Simulation summary

| compound | space group | system | method | remark | εs | measured |
|---|---|---|---|---|---|---|
| Li2ClI | R-3m | -2.4% biaxial strain in the (10-10) plane | LDA | - | 14.8 | - |
| ordered Mg0.75Zn0.25O | Imm2, No. 44 | ε_[100] = -1%, uniaxial | GGA-PBE | - | 10.1 | - |
| trigonal SbI3 | - | - | PBE+D3(BJ) | - | 16.1 | static permittivity = 9.1 (293 K, at 375 MHz) |
| YLuO3 | P3m1, No. 156 | +1.5% isotropic strain within the (0001) plane | GGA-PBE | - | 23.8 | - |
| CaH12O6Br2 | P321, No. 150 | ε_[0001] = +1%, uniaxial | GGA-PBEsol | - | 7.8 | - |
| CdI2-type SnSe2 | - | - | PBE+D3(BJ) | doubtful | 22.1 | static permittivity = 10 (along c, infrared reflectivity) |
| h-ScN | P63/mmc, No. 194 | - | r²SCAN | - | 25.9 | ScN (Fm-3m): static permittivity = 29.5 (film, spectroscopic ellipsometry) |
| MgO | - | (001) in-plane biaxial strain of +2.4%, no out-of-plane cell relaxation | GGA-PBEsol | - | 12.0 | unstrained MgO (Fm-3m): static permittivity = 9.8 (bulk) |
| ordered GaP0.75As0.25 | Amm2, No. 38 | - | r²SCAN | - | 11.8 | - |
| ordered Ga0.5Al0.5P | R3m, No. 160 | - | GGA-PBEsol | - | 11.6 | - |
| ordered ZnSn0.5Ge0.5O3 | R3, No. 146 | - | GGA-PBE | doubtful | 18.7 | - |
| TiSiC2 | P3m1, No. 156 | (0001) in-plane biaxial strain of +2%, no out-of-plane cell relaxation | GGA-PBE | doubtful | 23.5 | - |